Computed values

compound  space group  case  functional  remark  result  measured
BeCN2  I-4m2, #119  +1% uniaxial strain along [001]  HSE  -  calculated smallest direct gap 5.375 eV  -
K2CdSiO4  I-4  -  DD-r2SCANH  -  calculated smallest direct gap 6.817 eV  -
W2Mo2Ir3Pt  Cmm2, #35  -  GGA-PBEsol  -  resistivity at 300 K 10.9 μΩ cm  -
YSc2AlN4  R-3m, #166  +0.8% biaxial strain in the (10-10) plane  HSE  -  strain normal to the (10-10) plane -0.498 %  -
Al4N3P  Cm  -  HSE  -  hole mass (harmonic mean over directions) 0.389 m_e  -
ZrGe5O3  P31m, #157  -  GGA-PBEsol  -  density of states within about 0.2 eV of the Fermi level 0.489 states/eV per atom  -
magnesium metasilicate  R32, #155  at 2 GPa  r²SCAN  without LO-TO splitting  top optical phonon 849 cm⁻¹  MgSiO3 (R-3) at ambient pressure: highest zone-centre phonon 802 cm⁻¹ (powder, 293 K, Raman spectroscopy)
Ta2RhAu3  Pm, #6  -  HSE  -  calculated band gap 0.00 eV  -
ZrHf2SSe5  P3m1, #156  on the lattice of ZrPt2SSe5  HSE06+D3(BJ)  -  density of states within about 0.2 eV of the Fermi level 0.076 states/eV per atom  -
CoB  Pnma  +4.5% shear strain between [001] and [010]  HSE  -  density of states within about 0.2 eV of the Fermi level 0.042 states/eV per atom; energy relative to the unstrained cell 11.38 meV/atom; shear stress 10.88 GPa  -
MnFeAl2  P4/mmm, #123  +2% biaxial strain in the (100) plane, other dimensions held  r²SCAN  -  density of states within about 0.2 eV of the Fermi level 0.771 states/eV per atom; mean Fermi velocity 3.450 10⁵ m/s; spin polarisation near the Fermi level -52.09 %; largest spin moment on one atom 3.305 μB; energy relative to the unstrained cell 22.68 meV/atom; mean in-plane stress, positive in tension -2.639 GPa  -
YScCu2Ga2  P-3m1, #164  at 3 GPa  SevenNet-0 (machine-learned potential)  without LO-TO splitting  top optical phonon 206 cm⁻¹  -